Computed values

Q: What does RPBE//rev-vdW-DF2 give for the formation of MoCl3* and N* from MoNCl3* on the Mo/N-terminated β-Mo2N(001) slab (remark: this method puts whole depositions too far uphill)?
A: The reaction energy at infinite separation of the adsorbed species is 0.57 eV.

Task: estimate the r2SCAN result for Cd4Pt2Ba (space group P42/mnm).
Answer: a 8.445 angstrom and unit-cell parameter c 4.455 angstrom
When Cd4Pt2Ba (P42/mnm) is measured, a = 8.372, c = 4.462 Å (293 K, diffraction).

Task: estimate the ωB97M-V/SMD//B3LYP-D4 result for the intermediate in the aqueous oxidation of the Si-Ge bond of SiH2(GeH3)-GeH3 (a cluster model of SiGe) by H2O2 with NH3 (3 further explicit waters, etchant at 1 mol/L, its parts already together, multistep oxidation; at this point: adduct).
Answer: WBI(Si–Ge_leaving) 0.92, IAO atomic charge at the Si centre 0.57 e, IAO partial charge of the leaving germanium atom 0.15 e and Wiberg bond order of the new Si–O bond 0.37

Q: What does harmonic transition-state theory on r2SCAN+rVV10//rev-vdW-DF2 give for the reaction Ru(EtCp)(dmpd)* → Ru(dmpd)* + (EtCp)* on Ru(0001) precovered with 5.0 H per nm² (1.59 nm² cell, dmpd: 2,4-dimethylpentadienyl) (remark: the same calculation in rev-vdW-DF2 missed its lab check on clean surfaces' barriers; the search may have missed a lower arrangement of the layer; any barrier to entering the layer is left out; DFT didn't follow the whole path; the saddle is mainly another motion than the bond's breaking; may be too fast, as any rise to the separated fragments isn't counted)?
A: The log10 of the reactive sticking coefficient at 300 °C, neglecting site blocking by the layer is 0.0.